Computed values

According to r2SCAN meta-GGA, a neutral Al vacancy (next to 8 Al, 2 Nb and 2 Ta) in TaNbMoAl9 in Cm (36-atom cell) has a density of electronic states g(E) within roughly 0.4 eV on either side of the Fermi level of 0.221 states/eV per atom, a total spin moment per cell of 0.000 μ_B and a maximum site-projected spin moment of 0.000 μ_B.
According to r2SCAN meta-GGA, lanthanum nickel manganese germanide (La<sub>2</sub>Ni<sub>3</sub>MnGe<sub>4</sub>) in No. 115 has a density of electronic states g(E) within roughly 0.4 eV on either side of the Fermi level of 0.534 states/eV per atom, a spin polarization near the Fermi level of 2.59 % and a maximum site-projected spin moment of 3.814 μ_B.
According to TASK, a (100)-oriented surface of LaBS<sub>3</sub> in No. 11 (d<sub>slab</sub> = 10.0 Å) has an electron affinity of 3.25 eV.
According to vdW-DF2, a (110)-oriented surface of intermetallic Ta<sub>6</sub>Ru<sub>5</sub>Rh in No. 12 (d<sub>slab</sub> = 8.1 Å) (remark: doubtful: it includes the strain energy of another functional's geometry) has a surface energy per unit area of 2.48 J/m2.
At the r2SCAN meta-GGA level, a (001) thin film of intermetallic MoCo<sub>2</sub> (thickness ≈ 8 Å, indexed as {0001} in the underlying hexagonal cell) (remark: doubtful) shows a WF of 4.72 eV.
According to HSE06 hybrid DFT, ZnWO4 in P21/c has a lattice constant a of 5.566 angstrom, a cell length b of 4.697 angstrom, a unit-cell parameter c of 5.546 angstrom, a density ρ of 7.768 g/cm^3, an average distance from each atom to its closest neighbor of 1.903 angstrom and a ∠(a, c) of the conventional cell of 112.6 °. In the lab, ZnWO4 (wolframite, P2/c) shows a density of 7.872 g/cm³ (298 K, X-ray diffraction).
At the r2SCAN meta-GGA level, the (001) surface of Ti4O5 in I4/m (6.2 Å film) shows a surface energy per unit area of 1.27 J/m2.
According to BLYP, a substitutional Ge atom in Ag (site fraction 1/27) (remark: doubtful: it includes the strain energy of another functional's geometry) has an energy of substitution of 0.51 eV.
According to r2SCAN meta-GGA, Ge<sub>9</sub>C in No. 160 has a lattice constant a of 3.884 angstrom, a unit-cell parameter c of 47.56 angstrom, a density ρ of 5.338 g/cm^3, an average distance from each atom to its closest neighbor of 2.314 angstrom and a shortest interatomic distance d<sub>min</sub> of 1.987 angstrom.
According to DFT (PBEsol), ordered ZnSe<sub>0.25</sub>Te<sub>0.5</sub>S<sub>0.25</sub> in No. 8 has a density ρ of 5.374 g/cm^3, an average distance from each atom to its closest neighbor of 2.441 angstrom, a lattice constant a of 15.16 angstrom, a cell length b of 4.096 angstrom, a unit-cell parameter c of 7.053 angstrom and a ∠(a, c) of the conventional cell of 117.7 °.
At the MACE-MPA-0 (machine-learned potential) level, a (100)-oriented surface of Y<sub>2</sub>Ge<sub>3</sub>N<sub>4</sub>O<sub>3</sub> in No. 113 (d<sub>slab</sub> = 11.7 Å) shows a surface energy per unit area of 1.62 J/m2.
At the DFT-LDA level, a neutral Cu antisite on the Ga site (site 3 of 3) in intermetallic Sr<sub>2</sub>IrCu<sub>3</sub>Ga<sub>4</sub> in No. 115 (30 atoms/cell) shows a density of electronic states g(E) within roughly 0.4 eV on either side of the Fermi level of 0.490 states/eV per atom.
According to MACE-MPA-0 (machine-learned potential), RuIrCu in P4/nmm has a frequency of the lowest Γ-point optical mode (negative values denote imaginary frequencies) of 78.78 cm⁻¹.
At the r2SCAN meta-GGA level, a (110)-oriented surface of tantalum iridium aluminum antimonide (Ta<sub>2</sub>Ir<sub>2</sub>AlSb) in No. 122 (d<sub>slab</sub> = 6.4 Å) shows a WF of 4.38 eV.
At the r2SCAN+rVV10 level, Co at the Ni position in intermetallic Sc<sub>3</sub>Ni<sub>2</sub>Ga in No. 123 (site fraction 1/8) shows a density of electronic states g(E) within roughly 0.4 eV on either side of the Fermi level of 0.616 states/eV per atom.
At the HSE06 hybrid DFT level, a (110)-oriented surface of niobium vanadium carbide (Nb<sub>4</sub>VC<sub>5</sub>) in No. 12 (d<sub>slab</sub> = 8.8 Å) shows a density of electronic states g(E) within roughly 0.2 eV on either side of the Fermi level of 0.262 states/eV per atom.
At the MS-B86bl level, a neutral missing Sc atom in intermetallic Mg<sub>3</sub>ScNi<sub>4</sub> in No. 123 (32 atoms/cell) (remark: doubtful: the average over energy may be far from the value at the Fermi level itself, and can even change the other way) shows a density of electronic states g(E) within roughly 0.4 eV on either side of the Fermi level of 0.521 states/eV per atom.
According to optPBE-vdW, a (100)-oriented surface of ordered CuIn<sub>0.5</sub>Al<sub>0.5</sub>Te<sub>2</sub> in No. 121 (d<sub>slab</sub> = 9.1 Å) (remark: doubtful: it includes the strain energy of another functional's geometry) has a surface energy per unit area of 0.53 J/m2.
According to r2SCAN meta-GGA, lithium ruthenium fluoride (LiRuF<sub>6</sub>) in No. 149 has a lattice constant a of 4.837 angstrom and a unit-cell parameter c of 4.577 angstrom.
At the DFT (PBEsol) level, Cs<sub>2</sub>CdSbH in No. 11 shows a mean nearest-neighbour (NN) separation for cadmium of 1.851 angstrom.
At the DFT (PBEsol) level, Sc4Ge3 in I-43d shows a K<sub>0</sub> of 89 GPa.
At the r2SCAN meta-GGA level, P at the As position (site 2 of 2) in ordered In<sub>0.5</sub>Ga<sub>0.5</sub>As<sub>0.375</sub>Sb<sub>0.625</sub> in No. 1 (site fraction 1/6) shows an energy of substitution of 0.07 eV.
At the DFT (PBEsol) level, intermetallic Sc<sub>3</sub>NiCu<sub>2</sub> in No. 65 (remark: without LO-TO splitting) shows an ω<sub>max</sub>(Γ) of 241 cm⁻¹.
At the HSE06 hybrid DFT level, a (11-20)-oriented surface of intermetallic RhPt<sub>2</sub>Zn in No. 166 (d<sub>slab</sub> = 9.6 Å) shows a magnetic moment per atom of 0.44 μB/atom.
According to r2SCAN meta-GGA, a (11-20)-oriented surface of ordered Cs<sub>0.5</sub>Rb<sub>0.5</sub>ZnP in No. 164 (d<sub>slab</sub> = 6.1 Å) has a surface energy per unit area of 0.44 J/m2.
According to M05, C54 RuAl<sub>2</sub> has a calculated widest DOS gap near the Fermi level E<sub>F</sub> of 1.571 eV and a calculated HOMO-LUMO gap of 1.571 eV. Measurements on it find a band gap of 0.3 eV (polycrystal, 95% dense, Arrhenius fit of resistivity above 500 K).
According to DFT (PBEsol), nickel copper gold telluride (Ni<sub>2</sub>CuAuTe<sub>8</sub>) in No. 12 has a calculated band-gap energy of 0.00 eV.
According to HSE06 hybrid DFT, a neutral Hg antisite on the Ti site in titanium mercury bromide (Ti<sub>2</sub>HgBr<sub>4</sub>) in No. 12 (28 atoms/cell) (remark: doubtful: the k-mesh, or the interpolation on it, may be too coarse) has a calculated widest DOS gap near the Fermi level E<sub>F</sub> of 1.426 eV, a calculated HOMO-LUMO gap of 1.426 eV, a total spin moment per cell of 2 μ_B and a maximum site-projected spin moment of 1.122 μ_B.
At the r2SCAN meta-GGA level, In at the Mg position in magnesium iron phosphide (Mg<sub>2</sub>Fe<sub>3</sub>P) in No. 166 (doped with 6.25% indium) (remark: not the ground state) shows a density of electronic states g(E) within roughly 0.4 eV on either side of the Fermi level of 0.600 states/eV per atom, a spin polarization near the Fermi level of -39.36 %, a total spin moment per cell of 45.49 μ_B and a maximum site-projected spin moment of 2.147 μ_B.
According to r2SCAN meta-GGA, zinc arsenide (ZnAs<sub>4</sub>) in No. 14 has a density ρ of 5.514 g/cm^3, an average distance from each atom to its closest neighbor of 2.469 angstrom, a lattice constant a of 5.300 angstrom, a cell length b of 5.390 angstrom, a unit-cell parameter c of 7.782 angstrom and a ∠(a, c) of the conventional cell of 98.42 °.
At the r2SCAN meta-GGA level, the (11-20) surface of CoPt2Pd in R-3m (5.4 Å film) shows a WF of 5.06 eV.
At the DFT (PBEsol) level, ordered Mg<sub>0.25</sub>Cd<sub>0.25</sub>Zn<sub>0.5</sub>Te<sub>0.25</sub>Se<sub>0.75</sub> in No. 6 (remark: doubtful: the gap is so narrow that the bands may be inverted) shows a harmonic mean of the directional hole effective masses of 0.229 m_e.